First-principles data

hexagonal Na2PtPb intermetallic (P63/mmc)
functional: r2SCAN+rVV10
cell volume per atom: 22.6 Å³ per atom

monoclinic GeNaO5Ta (C2/c)
functional: PBE
cell volume per atom: 13.4 Å³ per atom
observed: volume 12.75 Å³/atom (diffraction)

hexagonal LaZnSn intermetallic (P63/mmc)
functional: PBE
cell volume per atom: 26.6 Å³ per atom

Y2Se3 (Pnma), no spin
functional: r2SCAN
cell volume per atom: 24.7 Å³ per atom

monoclinic iron oxide (FeO) (C2/m)
functional: r2SCAN+U
cell volume per atom: 18.4 Å³ per atom
observed: FeO (R-3m): volume 10.07 Å³/atom (8 K, diffraction)

monoclinic manganese iridium silicide (MnIr3Si2) (P21/m)
functional: r2SCAN
cell volume per atom: 13.8 Å³ per atom

rhombohedral Sb2SeTe2 (R3m)
functional: r2SCAN+D4
cell volume per atom: 31.1 Å³ per atom
observed: Sb2SeTe2 (R-3m): volume 30.32 Å³/atom (302 K, diffraction)

tetragonal rubidium potassium sulfide (RbK3S2) (P-4m2)
functional: r2SCAN
cell volume per atom: 35.4 Å³ per atom

Hf2FeCo2Si (Cmcm)
functional: r2SCAN
cell volume per atom: 13.8 Å³ per atom

monoclinic lithium gold iodide (LiAuI4) (P21/c)
functional: optB86b-vdW
cell volume per atom: 34.6 Å³ per atom
observed: volume 33.09 Å³/atom (diffraction)

monoclinic cesium silver manganese oxide (CsAgMnO3) (P21/m)
functional: HSE06
cell volume per atom: 17.3 Å³ per atom

rhombohedral scandium hafnium telluride (Sc2HfTe3) (R-3)
functional: r2SCAN
cell volume per atom: 24.7 Å³ per atom

monoclinic niobium oxide (Nb2O3) (C2/c)
functional: r2SCAN
cell volume per atom: 11.6 Å³ per atom

hexagonal LaRhPb intermetallic (P-62m)
functional: PBE
cell volume per atom: 24.4 Å³ per atom

monoclinic copper vanadium oxide (CuVO3) (P21/m)
functional: r2SCAN
cell volume per atom: 10.9 Å³ per atom

cubic PRhSe (P213)
functional: r2SCAN
cell volume per atom: 16.5 Å³ per atom

monoclinic F5Fe3O2 (C2)
functional: r2SCAN+U
cell volume per atom: 11.3 Å³ per atom

rhombohedral magnesium hafnium titanium oxide (Mg2HfTiO6) (R3)
functional: r2SCANh
cell volume per atom: 10.8 Å³ per atom

Li2Pt(OH)6 (P-3)
functional: r2SCAN+D4
cell volume per atom: 7.3 Å³ per atom

HgAsO3 (P-31m)
functional: PBE
cell volume per atom: 16.4 Å³ per atom

monoclinic CoFeS3Se (Pm)
functional: r2SCAN
cell volume per atom: 14.7 Å³ per atom

Ba2FeRuO6 (R-3m)
functional: r2SCAN+U
cell volume per atom: 13.6 Å³ per atom

orthorhombic cesium rubidium aluminum chloride (Cs3RbAl4Cl16) (Pmn21)
functional: r2SCAN
cell volume per atom: 32.2 Å³ per atom

Heusler AlMnRh2
functional: PBE
cell volume per atom: 13.8 Å³ per atom

tetragonal tantalum sulfide (Ta5S2) (I4/mmm)
functional: r2SCAN+rVV10
cell volume per atom: 17.0 Å³ per atom

hexagonal strontium manganese germanide (SrMnGe3) (P63/mmc)
functional: PBE
cell volume per atom: 19.6 Å³ per atom

rhombohedral manganese chromium oxide (Mn6Cr2O9) (R-3)
functional: r2SCAN+U
cell volume per atom: 10.8 Å³ per atom

CaMnCr2O6 (Amm2)
functional: PBEsol
cell volume per atom: 11.7 Å³ per atom

tetragonal As2Sr2Te (I4/mmm)
functional: PBE
cell volume per atom: 29.2 Å³ per atom

Tl2Ca2O5 (Cmc21)
functional: r2SCAN
cell volume per atom: 14.1 Å³ per atom

BaSr4O5 (I4/m)
functional: HSEsol
cell volume per atom: 17.4 Å³ per atom

Ba2As (R-3m)
functional: r2SCAN+rVV10
cell volume per atom: 52.5 Å³ per atom
observed: Ba2As (I4/mmm): volume 38.07 Å³/atom (diffraction)